First-principles data

[DFT (PBE)] ordered Ge0.25Si0.75 in R3m, #160, B substitutional on Si (B(Si)) (next to 3 Ge and 1 Si), +4.5% biaxial strain in the (0001) plane (cubic {111}), 1 in 21 substituted: unit-cell parameter a = 4.096 Å, c = 18.58 Å, mean dopant–neighbour distance over the 4 closest atoms = 2.183 Å, volume change per atom = -1.625 %
[DFT (PBEsol)] Al1 Au1 Ga1 in R-3m, #166: unit-cell parameter a = 4.270 Å, c = 20.92 Å, mass density = 8.855 g/cm³, average distance from each atom to its closest neighbor = 2.598 Å, minimum interatomic distance = 2.580 Å
[DFT (PBEsol)] Hf1 O10 Sc4 Zr1 in Pm, #6: unit-cell parameter a = 3.921 Å, cell length b = 10.46 Å, c = 5.556 Å
[DFT (PBEsol)] ordered In0.5Al0.5N in P3m1, #156: unit-cell parameter a = 3.312 Å, c = 16.30 Å
[DFT (PBEsol)] ordered InP0.5Sb0.5 in R3m, #160, Sn substitutional on In (Sn(In)) (next to 1 P and 3 Sb), x_Sn = 25%: unit-cell parameter a = 4.437 Å, c = 21.70 Å, mean dopant–neighbour distance over the 4 closest atoms = 2.777 Å, volume change per atom = 3.209 %
[DFT (r2SCAN)] cubic strontium titanate, Sb substitutional on Ti (Sb(Ti)), on 1 of 7 sublattice sites: unit-cell parameter a = 3.933 Å, mean dopant–neighbour distance over the 6 closest atoms = 1.961 Å, volume change per atom = 1.476 %
[PBE+D3(BJ)] Sb2 Se1 Te2 in Pm, #6: unit-cell parameter a = 7.259 Å, cell length b = 4.189 Å, c = 10.08 Å, mass density = 6.444 g/cm³, average distance from each atom to its closest neighbor = 2.945 Å, conventional unit cell angle β = 103.9 deg
[DFT (LDA)] Au2 Cu1 Sn3 in Cmc21, #36, As substitutional on Sn (As(Sn)) (next to 4 Au and 2 Cu), x_As = 16.7%: unit-cell parameter a = 4.151 Å, c = 5.267 Å, mean dopant–neighbour distance over the 6 closest atoms = 2.738 Å, volume change per atom = -1.964 %
[PBE+D3(BJ)] Mo1 Se4 Ta1 in P-6m2, #187, P substitutional on Se (P(Se)) (next to 3 Ta), on 1 of 16 sublattice sites: unit-cell parameter a = 3.350 Å, c = 12.59 Å, mean dopant–neighbour distance over the 3 closest atoms = 2.437 Å, volume change per atom = -0.690 %
[DFT (PBEsol)] O4 Ta1 W1 in Cmmm, #65: unit-cell parameter a = 7.003 Å, cell length b = 7.046 Å, c = 2.756 Å, mass density = 10.47 g/cm³, average distance from each atom to its closest neighbor = 1.994 Å, minimum interatomic distance = 1.976 Å
[DFT (LDA)] C1 N1 Ti2 in R-3m, #166, P substitutional on C (P(C)), on 1 of 7 sublattice sites: unit-cell parameter a = 3.020 Å, c = 14.81 Å, mean dopant–neighbour distance over the 6 closest atoms = 2.289 Å, volume change per atom = 3.697 %
[DFT (PBEsol)] BaSrTi2O6 in R3m, Sb substituting for Ti (site 1 of 2), 1 in 6: unit-cell parameter a = 5.607 Å, c = 13.76 Å, mean dopant–neighbour distance over the 6 closest atoms = 1.989 Å, volume change per atom = 1.180 %
[DFT (PBE)] Au2P3 in C2/m, Cd substituting for Au (2-fold site), 1 in 12: unit-cell parameter a = 5.977 Å, cell length b = 14.66 Å, c = 4.795 Å, mean dopant–neighbour distance over the 2 closest atoms = 2.511 Å, volume change per atom = 0.906 %
[DFT (r2SCAN)] zinc-blende InSb in F-43m: unit-cell parameter a = 6.558 Å, mass density = 5.571 g/cm³, average distance from each atom to its closest neighbor = 2.840 Å, minimum interatomic distance = 2.840 Å [lab value: a = 6.479 Å (cubic), density = 5.78 g/cm³ (cubic)]
[DFT (r2SCAN)] ordered Sc0.625Al0.375N in P-6m2, #187: unit-cell parameter a = 3.597 Å, c = 17.41 Å
[DFT (PBE)] bcc chromium, Ti on a lattice site (Ti(Cr)), on 1 of 32 sublattice sites (remark: doubtful): unit-cell parameter a = 2.856 Å, mean dopant–neighbour distance over the 8 closest atoms = 2.521 Å, volume change per atom = 1.082 %
[DFT (PBEsol)] S1 Sn3 Te2 in P-3m1, #164: unit-cell parameter a = 4.327 Å, c = 10.49 Å, mass density = 6.277 g/cm³, average distance from each atom to its closest neighbor = 3.017 Å, minimum interatomic distance = 2.908 Å
[DFT (PBE)] K2TaNbO6 in Fm-3m: unit-cell parameter a = 8.054 Å, mass density = 5.696 g/cm³, average distance from each atom to its closest neighbor = 2.180 Å, mean nearest-neighbour (NN) distance of potassium for a coordination number of 12 = 2.848 Å
[rev-vdW-DF2] Ge2STe in R3m, N substituting for S, 25% N: unit-cell parameter a = 3.986 Å, c = 20.44 Å, mean dopant–neighbour distance over the 3 closest atoms = 1.956 Å, volume change per atom = -1.703 %
[DFT (r2SCAN)] indium oxide (In2O3) in Pbcn, #60, N substitutional on O (N(O)) (site 1 of 2), on 1 of 24 sublattice sites: unit-cell parameter a = 8.008 Å, cell length b = 5.519 Å, c = 5.613 Å, mean dopant–neighbour distance over the 4 closest atoms = 2.257 Å, volume change per atom = 0.507 %
[DFT (PBEsol)] wakefieldite (yttrium orthovanadate): unit-cell parameter a = 7.110 Å, c = 6.241 Å [lab value: a = 7.133, c = 6.291 Å (zircon, single crystal)]
[DFT (PBE)] La1 Pt2 Si2 in P4/nmm, #129: unit-cell parameter a = 4.330 Å, c = 9.906 Å, mass density = 10.46 g/cm³, average distance from each atom to its closest neighbor = 2.635 Å, minimum interatomic distance = 2.470 Å [lab value: a = 4.282, c = 9.827 Å (CaBe2Ge2-type tetragonal, powder X-ray diffraction)]
[DFT (PBEsol)] L12 FeNi3 in Pm-3m, #221: unit-cell parameter a = 3.487 Å, mass density = 9.087 g/cm³, average distance from each atom to its closest neighbor = 2.465 Å, minimum interatomic distance = 2.465 Å [lab value: a = 3.555 Å (L1_2)]
[DFT (r2SCAN)] C15 CaAl2 in Fd-3m, #227, Ga substitutional on Al (Ga(Al)), on 1 of 16 sublattice sites: unit-cell parameter a = 7.977 Å, mean dopant–neighbour distance over the 6 closest atoms = 2.832 Å, volume change per atom = -0.344 %
[DFT (r2SCAN)] wurtzite H4NF: unit-cell parameter a = 4.413 Å, c = 7.130 Å [lab value: a = 4.441, c = 7.173 Å (wurtzite (B4))]
[DFT (PBEsol)] ordered SnS0.5Se1.5, two-dimensional crystal: unit-cell parameter a = 3.765 Å, cell length b = 6.515 Å, average distance from each atom to its closest neighbor = 2.647 Å, vertical distance between the top and bottom atoms = 3.208 Å, mean nearest-neighbour (NN) distance of tin for a coordination number of 6 = 2.675 Å
[DFT (r2SCAN)] Ge7Si5 in P1, Sb substituting for Ge (next to 3 Ge and 1 Si), 1 in 21: unit-cell parameter a = 5.591 Å, cell length b = 6.843 Å, c = 7.906 Å, mean dopant–neighbour distance over the 4 closest atoms = 2.620 Å, volume change per atom = 1.173 %
[DFT (PBEsol)] Cd3 S3 Se2 Zn2 in Cm, #8, Sb substitutional on S (Sb(S)) (next to 1 Cd and 3 Zn), on 1 of 9 sublattice sites: unit-cell parameter a = 13.54 Å, cell length b = 4.102 Å, c = 10.02 Å, mean dopant–neighbour distance over the 4 closest atoms = 2.621 Å, volume change per atom = 2.422 %
[PBE+D3(BJ)] NbMoS4 in R3m: unit-cell parameter a = 3.228 Å, c = 35.23 Å
[DFT (r2SCAN)] Ba1 Ga1 Mg14 in Amm2, #38: unit-cell parameter a = 10.34 Å, cell length b = 6.383 Å, c = 11.76 Å
[DFT (PBEsol)] 211 MAX phase Zr2AlC: unit-cell parameter a = 3.291 Å, c = 14.52 Å [lab value: a = 3.32, c = 14.56 Å]
[PBE+D3(BJ)] ordered GaSe0.875S0.125 in P3m1, #156, As substitutional on Se (As(Se)) (site 4 of 7), x_As = 14.3%: unit-cell parameter a = 3.769 Å, c = 31.18 Å, mean dopant–neighbour distance over the 3 closest atoms = 2.436 Å, volume change per atom = -1.078 %